Simulation summary

Compound; Symmetry; System; Functional; Remark; Result; experimental value
Se; R3̄; -; r²SCAN+D3(BJ); -; calculated direct band gap 1.708 eV; Se (P3221): smallest direct gap 1.95 eV (at an unstated temperature)
ScIn2; P6/mmm; -; DFT (PBEsol); -; resistivity ρ at 300 K 31.8 μΩ cm; -
NbPtAg₄; F4̄3m; -; DFT (r2SCAN); -; formation enthalpy 0.35 eV per atom; -
InAl₆P₇; R3m; -; DFT (PBEsol); -; formation enthalpy -0.51 eV per atom; -
Ni₂Ag₃; R3̄m; -; DFT (LDA); -; "electronic density of states near the Fermi level (within about 0.2 eV) 0.867 states/eV per atom; degree of spin polarisation around E_F -31.13 %; maximum local spin moment 0.205 μ_B"; -
L21 FeCo₂Sn; -; -; r²SCAN+rVV10; -; cell volume per atom 13.1 Å³/atom; -
BaTa₂O₆; P3̄1m; -3% (112̄0) biaxial strain; DFT (r2SCAN); -; total (electronic + ionic) dielectric constant 14.5; BaTa2O6 (phase not stated): static permittivity 22 (film, sputtered)
Hg₆S₃Se₂Te; P3m1; in the Cd₆S₃Se₂Te lattice; MACE-MPA-0 (machine-learned potential); without LO-TO splitting; highest optical phonon frequency at Γ 248 1/cm; -
Sr₂H₄SeS₃; Cm; uniaxial strain ∥ [001]: -3%, transverse dimensions constant; HSE06+D3(BJ); without LO-TO splitting; highest optical phonon frequency at Γ 2716 1/cm; -
La₄Al₃GaO₁₂; P1̄; -; SevenNet-0 (machine-learned potential); -; formation enthalpy -3.18 eV per atom; -
V2MoSi2; P4/mbm; -; DFT (LDA); doubtful: the average over energy may be far from the value at the Fermi level itself, and can even change the other way; electronic density of states near the Fermi level (within about 0.2 eV) 0.876 states/eV per atom; -
MgAgInSe3; Cm; -; TASK; -; CBM effective mass 0.21 m₀; -
CaZrCu₂; P4/mmm; -; optB88-vdW; -; cell volume per atom 19.8 Å³/atom; -
Pd₂AuIn₂; P3m1; -; DFT (r2SCAN); -; cell volume per atom 19.3 Å³/atom; -
ScPt2Sn; P63/mmc; -; DFT (r2SCAN); -; "ρ_ph(300 K) in the ab plane 14.10 μΩ cm; phonon resistivity ρ_ph parallel to c at T = 300 K 53.06 μΩ cm; electron-phonon coupling parameter 0.282; electron mean free path at 300 K 9.796 nm"; -
BeSnPAs; I212121; -; DFT (LDA); -; calculated direct band gap 0.757 eV; -
Cd₂ZnS₃; P6₃mc; -; r²SCAN+D4; -; cell volume per atom 23.1 Å³/atom; -
Y3Au2In; P4/mmm; -; vdW-DF-cx; -; electronic density of states near the Fermi level (within about 0.2 eV) 0.663 states/eV per atom; -
ZrNi₂Si₂; I4/mmm; uniaxial strain ∥ [001]: +1.5%, transverse dimensions constant; DFT (PBEsol); -; resistivity ρ at 300 K 12.8 μΩ cm; -
C15 TaV2; Fd-3m; -3% uniaxial strain along [110]; DFT (PBEsol); -; frequency of the lowest Γ-point optical mode (negative values denote imaginary frequencies) 155.7 1/cm; -
Pt₈NiAu; P4/m; -; DFT (PBEsol); -; "mixing energy relative to Pt₄Au and Pt₄Ni in the I4/m structure 1.680 meV/atom; ν_H 0.385; speed of sound (longitudinal, polycrystalline) 4.157 km s⁻¹; transverse wave speed c_T in a polycrystalline solid 1.798 km s⁻¹; Debye temperature from elastic wave velocities 246.2 K"; -
SrCoIn₂; Cmcm; -; DFT (LDA); -; cell volume per atom 21.4 Å³/atom; -
Sr5Mg; P-62m; -; hybrid DFT (HSE06); -; calculated E_gap 0.00 eV; -
TaRu3Ge2; P4/mmm; -; vdW-DF3-opt1; -; electronic density of states near the Fermi level (within about 0.2 eV) 0.584 states/eV per atom; -